[rigid-ion Morse (force field)] TiSiO4 (P2): volume = 15.5 Å³ per atom
[r2SCAN+D3(BJ)-ATM] Ti6AlSiC4 (P-6m2, no. 187), biaxially strained by +2% in the (0001) plane: volume = 12.6 Å³ per atom
[WC] B2 HfRu: volume = 16.6 Å³ per atom; vs experimental value: volume = 16.90 Å³/atom (diffraction)
[MACE-MPA-0 (machine-learned potential)] MgB2SnO6 (R-3): volume = 9.9 Å³ per atom; vs experimental value: volume = 9.55 Å³/atom (diffraction)
[DFT-PBEsol] B27 titanium monosilicide, under uniaxial strain of -0.8% in the [010] direction: volume = 14.5 Å³ per atom
[PET-MAD-S 1.6 (machine-learned potential)] MgTiNi2Bi2 (R3m, no. 160): volume = 19.0 Å³ per atom
[PBE+U] Ba3NiRuO6 (C2/c, no. 15): volume = 15.7 Å³ per atom
[PET-OMat-S (machine-learned potential)] Eu3FeO (Pm-3m), -1% biaxial strain in the (110) plane: volume = 25.4 Å³ per atom
[SevenNet-l3i5 (machine-learned potential)] VZrC2 (P4/nmm): volume = 11.2 Å³ per atom
[DFT-PBEsol] ordered Cd0.5Zn0.5Se (P3m1, no. 156): volume = 25.2 Å³ per atom
[PET-OMAD-S (machine-learned potential)] ordered In0.8Al0.2Sb (Imm2, no. 44), at 0.5 GPa: volume = 33.0 Å³ per atom
[SCAN] Zr3N4 (Fd-3m): volume = 13.6 Å³ per atom; vs experimental value: Zr3N4 (I-43d): volume = 10.94 Å³/atom (diffraction)
[PBE+D3(BJ)] ordered ZrW0.5Mo0.5S4 (P3m1, no. 156), at 1 GPa: volume = 18.9 Å³ per atom
[DFT (LDA)] Ga4N2PAs (P3m1), +1.5% uniaxial strain along [0001]: volume = 15.9 Å³ per atom
[DFT-PBE] NaLaZr2O6 (Amm2) (remark: doubtful: the cell isn't fully relaxed): volume = 14.3 Å³ per atom
[DFT-PBEsol] MnSbS2Br (C2/m, no. 12), ferromagnetically ordered: volume = 22.0 Å³ per atom; vs experimental value: MnSbS2Br (C2/m): volume = 23.38 Å³/atom (diffraction)
[PBE+D3(BJ)] LiLaBr4 (R-3m, no. 166): volume = 27.4 Å³ per atom
[DFT-r2SCAN] KSrZrNbO6 (F-43m, no. 216): volume = 13.6 Å³ per atom
[rigid-ion Morse (force field)] ordered BaZr0.5Ti0.5O3 (P4/mmm, no. 123), biaxially strained by -4.5% in the (001) plane: volume = 13.1 Å³ per atom
[PET-OMat-S (machine-learned potential)] Ti2ZrCN2 (P3m1, no. 156): volume = 10.7 Å³ per atom
[DFT-PBE] B2 YZn, at 4 GPa: volume = 21.6 Å³ per atom; vs experimental value: YZn (Pm-3m) at ambient pressure: volume = 22.56 Å³/atom (diffraction)
[DFT-PBE] rock-salt hafnium nitride: volume = 11.7 Å³ per atom; vs experimental value: volume = 11.53 Å³/atom (diffraction)
[DFT-PBEsol] BaMn2As2 (I4/mmm), at 20 GPa: volume = 16.4 Å³ per atom
[SevenNet-l3i5+D3(BJ) (machine-learned potential)] ordered Sc0.75In0.25N (C2/m, no. 12), biaxially strained by +1.6% in the (100) plane: volume = 11.9 Å³ per atom